DFT results

| Compound | Symmetry | System | observed | Theory | Result |
|---|---|---|---|---|---|
| OsO2 | P42/mnm | - | density 11.4 g/cm³ (rutile), a = 4.51, c = 3.19 Å (tetragonal) | DFT (PBEsol) | density 11.69 g/cm3; mean distance to the closest neighbouring atom 1.945 angstrom; cell length a 4.455 angstrom; unit-cell edge length c 3.181 angstrom; average of the 6 shortest interatomic distances from the Os site 1.978 angstrom |
| B32 NaIn | - | +1.2% (001) biaxial strain | unstrained NaIn (B32, Fd-3m): density 4.7 g/cm³ | DFT (PBEsol) | density 4.645 g/cm3; mean distance to the closest neighbouring atom 3.175 angstrom; shortest In–neighbor distance in the first coordination shell 3.175 angstrom; longest In–X distance (X = first-shell neighbor) 3.175 angstrom; strain along the (001) plane normal -1.555 % |
| Ge1 Sn2 | Fm-3m | - | - | DFT (PBEsol) | density 6.372 g/cm3; mean distance to the closest neighbouring atom 2.972 angstrom; cell length a 6.863 angstrom; average of the 4 shortest interatomic distances from the Sn site 2.972 angstrom |
| potassium metal | Im-3m | - | density 860 kg/m³ (at STP), a = 5.344 Å (bcc, 298 K) | DFT (PBEsol) | density 0.914 g/cm3; mean distance to the closest neighbouring atom 4.518 angstrom; cell length a 5.217 angstrom; average of the 8 shortest interatomic distances from the K site 4.518 angstrom |
| Al4 Os1 Ru3 | Im-3m | - | - | DFT (PBEsol) | density 9.418 g/cm3; mean distance to the closest neighbouring atom 2.582 angstrom; cell length a 5.963 angstrom; Os–neighbour distance averaged over the 8 closest atoms 2.582 angstrom; Ru–neighbour distance averaged over the 8 closest atoms 2.582 angstrom |
| sodium hexafluoroantimonate(V) | Fm-3m | at 2.5 GPa | - | r2SCAN meta-GGA | density 3.250 g/cm3; mean distance to the closest neighbouring atom 1.918 angstrom; shortest Sb–neighbor distance in the first coordination shell 1.883 angstrom; longest Sb–X distance (X = first-shell neighbor) 1.883 angstrom |
| C2 Pd1 Rb2 | P-3m1 | - | a = 5.358, c = 5.289 Å (diffraction) | DFT (PBEsol) | density 3.874 g/cm3; mean distance to the closest neighbouring atom 2.155 angstrom; cell length a 5.339 angstrom; unit-cell edge length c 5.233 angstrom; average of the 12 shortest interatomic distances from the Rb site 3.489 angstrom |
| CuNiAl3 | P3m1 | - | - | DFT (PBEsol) | density 4.840 g/cm3; mean distance to the closest neighbouring atom 2.424 angstrom; cell length a 4.061 angstrom; unit-cell edge length c 4.881 angstrom; average of the 11 shortest interatomic distances from the Cu site 2.573 angstrom |